Simulation summary

Calculations on rhombohedral Sn2K2O3 (space group R-3m) with r²SCAN yield a theoretical energy gap of 1.3 eV.

Calculations on a neutral Ba vacancy defect (Vac_Ba) in rhombohedral TiBaO3 (space group R3m) (35-atom cell) with PBE yield a mean outward NN displacement Δr around the defect of 0.040 Å and a maximum change in position of a host atom of 0.097 Å.

Calculations on chalcopyrite AlAgSe2 (110) (space group I-42d) (6.4 Å film) with PBEsol yield a theoretical E_g (direct) of 1.557 eV. In experiments on bulk AlAgSe2 (I-42d), the band gap is 2.5 eV.

Calculations on trigonal NiTeSe (space group P3m1) with r2SCAN+D3(BJ) yield a N(E) within ~0.4 eV of E_F of 0.448 states/eV per atom.

Calculations on a two-dimensional crystal of Ga3TeSe2 with PBE+D3(BJ) (remark: doubtful: it includes the strain energy of another functional's geometry) yield a mixing enthalpy ΔH_mix with respect to GaSe and GaTe in the same 2D structure of 5.157 meV atom⁻¹.

Calculations on tetragonal ordered Cd0.2Hg0.8S (100) (space group I-4m2) (8.5 Å film) with PBE yield an electron affinity χ of 4.8 eV.

With PET-MAD-S 1.6 (machine-learned potential), we obtain for W3CrO12 (space group Pmm2) an average volume per atom of 14 Å³ per atom.

Calculations on orthorhombic Au2O3 (space group Fdd2) with r²SCAN yield an average volume per atom of 13 Å³ per atom. In the lab, it shows a volume of 12.95 Å³/atom (diffraction).

With LDA, we obtain for the (100) surface of TaSiAs (space group P4/nmm) (8.7 Å film) a work function φ of 4.8 eV.

With HSE06@PBE, we obtain for tetragonal SnHfO4 (110) (space group I41md) (4.8 Å film) an ionization potential of 9.0 eV.

Calculations on YIn3N4 (space group Cmmm) with PBE yield an incompressibility of 156 GPa.

Calculations on tetragonal AlGaSc2N4 (110) (space group P4/mmm) (4.3 Å film) with PBEsol yield an ionization potential of 3.7 eV.

With r²SCAN, we obtain for rhombohedral BiNaF4 (space group R-3m) an average volume per atom of 15 Å³ per atom.

With HSE06, we obtain for MgZn2O3 (space group P2/m) a theoretical widest gap in the density of states around E_F of 3.043 eV and a theoretical HOMO-LUMO gap of 3.043 eV. In the lab, MgZn2O3 (alloy, P63mc) shows a band gap of 3.99 eV (film, optical transmission).

Calculations on monoclinic Mo2WNa3O6 (space group C2/m) with PBE yield a shortest interatomic distance of 2.122 Å.

Calculations on a two-dimensional crystal of W3S5Te with PBEsol (remark: doubtful) yield an ionization potential of 5.1 eV.

Calculations on a two-dimensional crystal of monoclinic Sn2Hf2S3Se5 (space group Cm) (1 layer) with r2SCAN+rVV10 yield an electron affinity χ of 5.2 eV.

Calculations on hexagonal GaLiHf (11-20) (space group P-6m2) (4.4 Å film) with PBEsol yield a N(E) within ~0.2 eV of E_F of 1.155 states/eV per atom.

Calculations on monoclinic In6SbAs4P (space group Cm) with PBEsol yield a formation enthalpy of -0.2 eV/atom.

With rev-vdW-DF2, we obtain for trigonal HgMnSeTe (11-20) (space group P3m1) (8.8 Å film) (remark: not the ground state; doubtful: it includes the strain energy of another functional's geometry) a surface energy of 0.3 J/m2.

With PET-OMAD-S (machine-learned potential), we obtain for orthorhombic Mo3TaTi2 (space group Cmmm) an incompressibility of 184 GPa.

With PBEsol, we obtain for monoclinic PdNi3Pt4Si8 (space group Pm) an average bond length from Ni to its 10 closest atoms of 2.544 Å and an average bond length from Pd to its 10 closest atoms of 2.654 Å.

With LDA, we obtain for tetragonal Zr2SiGeO8 (space group I-4) a theoretical widest gap in the density of states around E_F of 3.951 eV and a theoretical HOMO-LUMO gap of 3.951 eV.

Calculations on the (100) surface of CrCS (space group Pmn21) (5.8 Å film) with PBEsol (remark: doubtful: the cells may differ in a second way, such as a distortion that only some of them made, so their differences needn't come from the stated change) yield a work function φ of 5.0 eV.